Computed values

wurtzite silicon carbide, +1.5% biaxial strain parallel to (0001) / GW (G0W0@LDA) / calculated smallest direct gap: 4.795 eV; vs experiment: unstrained SiC (cubic, F-43m): smallest direct gap 6.0 eV (300 K)
FHMg in F-43m / PBEsol / density: 2.565 g/cm³ / mean distance to the nearest neighbour: 2.104 Å / lattice constant a: 4.859 Å / mean distance from the Mg site to its 8 nearest neighbours: 2.104 Å
CO4Si in C2 / LDA / calculated smallest direct gap: 6.128 eV
Ti2C in Fd-3m / PBE / volume: 13.4 Å³/atom
Co5Cu in P-6m2, -1.5% biaxial strain parallel to (0001) / PBE / strain normal to the (0001) plane: 0.885 %
CrKSe2 in R-3m, +1.5% biaxial strain parallel to (0001) / PBE / lattice constant a: 3.918 Å / lattice constant c: 22.02 Å / density: 4.239 g/cm³ / mean distance to the nearest neighbour: 2.775 Å / shortest distance from Se to its first shell of neighbours: 2.608 Å / longest distance from Se to its first shell of neighbours: 2.608 Å; vs experiment: unstrained CrKSe2 (R-3m): a = 3.801, c = 22.056 Å (single crystal, 100 K, single-crystal X-ray diffraction)
O4SbSc in Cmmm / PBE / longest distance from O to its first shell of neighbours: 2.180 Å
B3O10SbZn4 in Cm / MACE-MPA-0 (machine-learned potential) / lowest optical phonon at the zone centre (negative if imaginary): 38.52 cm⁻¹
CsCl-type FeTi, external pressure of 8 GPa / PW91 / mean Fermi velocity: 4.347 10⁵ m/s / Drude plasma energy (mean over directions): 3.926 eV / resistivity times mean free path, ρλ (mean over directions): 18.22 10⁻¹⁶ Ω m²
HgSrN in P42/mmc / PBEsol / density of states within about 0.2 eV of the Fermi level: 0.326 states/eV per atom
N2VW in Pmm2, external pressure of 10 GPa / PBEsol / lattice constant a: 2.727 Å / lattice constant b: 2.775 Å / lattice constant c: 4.781 Å / density: 12.06 g/cm³ / mean distance to the nearest neighbour: 2.088 Å / shortest distance from W to its first shell of neighbours: 2.108 Å
Ga2SeTe in P-6m2 / SevenNet-0+D3(BJ) (machine-learned potential) / energy of formation: -0.43 eV/atom
Hf2PtS4Se2 in P-3m1 / r2SCAN+rVV10 (remark: doubtful: it includes the strain energy of another functional's geometry) / energy of formation: -1.31 eV/atom
C3GeSi4 in Amm2, uniaxial [010] strain of +1.6% / PBEsol / volume: 12.6 Å³/atom
MnNiP2S6 in C2 / r2SCAN+rVV10 (remark: doubtful: it includes the strain energy of another functional's geometry) / energy of formation: -0.61 eV/atom
SrO2 in Fm-3m, at 4 GPa / PBEsol / volume: 15.4 Å³/atom; vs experiment: SrO2 (I4/mmm) at ambient pressure: volume 13.76 Å³/atom (diffraction)